First-principles data

- WO2Cl2 (Pmc21): PBE0@PBE calculated band gap 3.93 eV; vs experiment: WO2Cl2 (Cc): band gap 2.8 eV (UV-vis diffuse reflectance)
- Ga4Te3Se (P3m1): PBE+D3(BJ) calculated band gap 0.25 eV
- SnSi2Ge3 (Imm2), -3% uniaxial strain along [010]: HSE06@PBE calculated band gap 0.73 eV
- WV3SeTe7 (Pm), +1% biaxial strain in the (001) plane, other dimensions held: rev-vdW-DF2 calculated band gap 0.00 eV
- KScSiO4 (P63): HSE06 calculated band gap 5.87 eV
- CaMg2As2 (P-3m1): PBE calculated band gap 1.26 eV
- CuI (P3m1), +2% biaxial strain in the (0001) plane: LDA calculated band gap 1.46 eV; vs experiment: unstrained CuI (γ, zincblende, F-43m): band gap 3.12 eV (0 K, direct)
- BaAlSiH (P3m1), -2.4% biaxial strain in the (0001) plane: LDA calculated band gap 0.68 eV
- cubic BAs (F-43m): HSE06 calculated band gap 1.88 eV; vs experiment: band gap 1.82 eV (zincblende)
- C (Fd-3m), -1.5% uniaxial strain along [110], other dimensions held: GW (G₀W₀@PBE) calculated band gap 5.31 eV; vs experiment: unstrained C (diamond, Fd-3m): band gap 5.45 eV (298 K)
- ordered Sn0.1Ge0.1Si0.8C (Pm): GLLB-SC calculated band gap 2.05 eV
- LiCl (P63mc): PBEsol calculated band gap 5.85 eV; vs experiment: LiCl (rock salt, Fm-3m): band gap 9.4 eV (mostly low-temperature values)